AuVCl6 (space group P-1)
functional: r²SCAN+rVV10
net moment: 0.00 μB per atom

ThMgCo4 (space group F-43m), double counting: fixed, kelvin: 600
functional: PBEsol+DMFT at 600 K with a fixed double counting
magnetic ions' share of the states at the poorer edge of the gap by DMFT, taken as 0 if there is no gap or a wide band sets it: 0.0 %

Zn(OH)2 (zinc hydroxide) (space group Pmn21)
functional: r²SCAN
energy of formation: -1.24 eV per atom
expt.: Zn(OH)2 (orthorhombic, P212121): formation enthalpy = -644 kJ/mol

Al2SiO5 (space group Cc)
functional: r²SCAN0
calculated least direct gap: 9.31 eV
density: 3.73 g/cm³
energy above competing phases: 8 meV/atom
expt.: Al2SiO5 (Pnma): band gap = 9.1 eV (single crystal, XPS valence edge plus core-level electron energy loss onset); Al2SiO5 (andalusite, Pnnm): density = 3.2 g/cm³ (293 K)

Na6OTe2 (space group P-3m1)
functional: r²SCAN
density: 3.25 g/cm³
energy above competing phases: 22 meV/atom
cohesive energy: 2.72 eV/atom

BiAsS3 (space group R3c)
functional: HSE06+D3
net moment: 0.00 μB per atom

MoNi7 (space group Fm-3m)
functional: PBE
volume: 11.5 Å³ per atom

GaBiO3 (space group R3c)
functional: r²SCAN with spin-orbit coupling
spin splitting at the valence edge in r2SCAN: 23 meV
spin splitting at the conduction edge in r2SCAN: 90 meV
Rashba coefficient of the conduction edge in r2SCAN: 0.63 eV Å
share of the conduction edge's spins on one axis in r2SCAN: 70 %
overall share of the conduction edge's spins on one axis in r2SCAN: 67 %

VSr2SiO6 (space group Fm-3m)
functional: r²SCAN
density: 5.47 g/cm³
energy above competing phases: 127 meV/atom
cohesive energy: 6.02 eV/atom
states at Fermi level: 0.07 per eV per atom

Rb2SeCl6 (space group Fm-3m)
functional: AFQMC on the volume (with the RPA's size correction and r²SCAN+rVV10's curve)
volume by AFQMC: 26.59 Å³ per atom
bulk modulus by AFQMC: 18 GPa
expt.: volume = 27.59 Å³/atom (diffraction)

VTiO3 (space group R3c)
functional: r²SCAN+rVV10
largest atomic moment: 1.74 μB
magnetisation: 0.00 T
lead of parallel spins over the best other order: -125 meV per magnetic atom

TiRhLiO4 (space group Pmc21)
functional: r²SCAN
density: 5.10 g/cm³
energy above competing phases: 30 meV/atom
cohesive energy: 5.52 eV/atom
expt.: TiRhLiO4 (spinel, Fd-3m): density = 4.94 g/cm³ (X-ray)

HfCaNa2O4 (space group C2/m)
functional: PBEsol ΔSCF
Stokes shift of Ce³⁺: 0.26 eV
depth of Ce³⁺'s 5d level below the conduction band: 0.46 eV

TiFeLiO4 (space group Cm)
functional: r²SCAN+U
remark: the magnetic order is undecided
largest atomic moment: 3.96 μB
magnetisation: 0.40 T
lead of parallel spins over the best other order: -76.1 meV per magnetic atom
expt.: TiFeLiO4 (spinel, Fd-3m): saturation moment per atom = 0.02 μB (quenched from 1000 °C)

tetragonal V2FeO4
functional: r²SCAN, by a search for non-collinear orders
net moment with spins free to turn: 0.00 μB per formula unit

SnCl4 (tin tetrachloride) (space group P21/c)
functional: r²SCAN+rVV10
density: 2.90 g/cm³
energy above competing phases: -355 meV/atom
cohesive energy: 2.93 eV/atom